First-principles data

Crystal & Space group & Case & Method & Remark & Calculated Eg [eV] & measured \\
\hline
marcasite-type RuP2 & Pnnm & - & revPBE & - & 0.5 & optical gap = 1.0 eV (298 K, approximate, sintered sample, diffuse reflectance) \\
AgIO3 & Pca21 & on the r2SCAN+rVV10 structure & B3LYP & - & 4.2 & band gap = 3.4 eV (approximate value) \\
ZnMoO4 & P-1 & - & HSE06+D3 & D3 may have made this false & 5.3 & optical gap = 3.96 eV (roughly, as the cut-off of a 2 mm thickness, at an unstated temperature, by optical transmission, on a single crystal) \\
CsCl-type TlBr & Pm-3m & on the r2SCAN+rVV10 structure & HSE06 & - & 2.5 & band gap = 2.7 eV (CsCl type, approximate) \\
rock-salt CaO & - & on the r2SCAN structure & r2SCAN0 & - & 6.4 & band gap = 7.0 eV (NaCl type, approximate value) \\
marcasite CrSb2 & - & - & r2SCAN0 & - & 0.0 & band gap = 0.07 eV (marcasite) \\
Cd12Ge17B8O58 & P-4 & - & r2SCAN & - & 2.7 & Cd12Ge17B8O58 (phase not stated): band gap = 4.27 eV (powder) \\
Ba4B11O20F & Cmc21 & - & r2SCAN & - & 5.6 & - \\
KAg11V4O16 & Pbca & on the r2SCAN structure & HSE06 & - & 2.1 & - \\
AgSbO3 & Fd-3m & - & revPBE+D3 & - & 0.3 & optical gap = 2.3 eV (at room temperature, by spectroscopic ellipsometry, on a polished pressed pellet) \\
Cs3Nb2AsSe11 & Cc & on the r2SCAN+rVV10 structure & HSE06 with spin-orbit coupling & - & 1.9 & - \\
defect chalcopyrite HgGa2S4 & I-4 & on the r2SCAN structure & QSGW & - & 3.4 & band gap = 2.84 eV (defect chalcopyrite, 298 K) \\
OsTe2 & Pa-3 & - & HSEsol & - & 0.5 & - \\
Sr5Nb4O15 & P-3c1 & - & HSEsol & - & 4.5 & band gap = 4.04 eV (powder, diffuse reflectance onset) \\
orthorhombic Ca2Ge & - & on the r2SCAN structure & G0W0@HSE06 & - & 1.0 & - \\
Hg3AsS4Cl & P63mc & - & HSE06 & - & 2.5 & optical gap = 2.41 eV (taken as an indirect gap, at room temperature, from a Tauc plot of absorption, on a single crystal) \\